Calculations on alpha-germanium nitride (+3.6% biaxial strain in the (11-20) plane) with HSE yield a theoretical VBM–CBM gap of 3.31 eV.
With HSE, we obtain for MgCd3Hg2S6 (P3m1) a theoretical VBM–CBM gap of 1.36 eV.
With RS-DDH, we obtain for Ba2ScTaO6 (I4/mmm) (on the lattice of Ba2YTaO6) a theoretical VBM–CBM gap of 5.01 eV. Experimentally, unstrained Ba2ScTaO6 (Fm-3m) has a band gap of 4.66 eV (powder, diffuse reflectance).
With HSE, we obtain for MgHg4S3Te2 (R3m) a theoretical VBM–CBM gap of 0.00 eV.
With WC, we obtain for SnGe7Si4 (P3m1) a theoretical VBM–CBM gap of 0.00 eV.
Calculations on orthorhombic perovskite barium titanate (+2.25% shear strain between [100] and [001]) with HSE yield a theoretical VBM–CBM gap of 3.87 eV. In the lab, unstrained BaTiO3 (tetragonal, P4mm) shows a band gap of 3.2 eV (approximate).
With HSE, we obtain for CaIn2PbI3Br3 (P1) a theoretical VBM–CBM gap of 3.47 eV.
With HSEsol, we obtain for LaAu2AgZn2 (P-3m1) a theoretical VBM–CBM gap of 0.00 eV.